DFT results

BaAg2SiSe2Te2 in C2 by DFT-PBEsol → volume per atom 28 Å3/atom
Sn4SeS4 in I4/m by DFT-PBEsol → volume per atom 24 Å3/atom
Ru2CoAl3 in P-3m1 by MACE-MPA-0 (machine-learned potential) → volume per atom 13 Å3/atom
RhNi3Cu3 in Cm by DFT (r2SCAN) → volume per atom 12 Å3/atom
Na4LiSbO5 in Cm by N12 → volume per atom 13 Å3/atom
KO3I in P2_1/m by DFT-PBEsol → volume per atom 19 Å3/atom [experimental value: KO3I (P1): volume = 17.76 Å³/atom (diffraction)]
Fe5Pt5Pd2 in C2/m by SevenNet-0 (machine-learned potential) → volume per atom 14 Å3/atom
Heusler TiFe2Si by DFT-PBEsol → volume per atom 11 Å3/atom
CaScBi2 in R-3m by SevenNet-l3i5 (machine-learned potential) → volume per atom 31 Å3/atom
Sr2CdO3 in P-3m1 by hybrid DFT (HSE06) → volume per atom 16 Å3/atom
Hf2VSnSe8 in P2/m by rVV10 (remark: not the ground state) → volume per atom 25 Å3/atom
Y5PtSe4 in I4/mmm by PET-OMat-S (machine-learned potential) → volume per atom 24 Å3/atom
ordered HfTe0.5Se2.5 in Pm by HSE06+D3(BJ) → volume per atom 23 Å3/atom
MgS in Cm by MS1 → volume per atom 23 Å3/atom [experimental value: MgS (Fm-3m): volume = 17.61 Å³/atom (diffraction)]
Rh2Co12NiPt in I4/mmm by PET-OMat-S (machine-learned potential) → volume per atom 12 Å3/atom
FeNi5W2 in I4/mmm by MACE-MPA-0 (machine-learned potential) → volume per atom 12 Å3/atom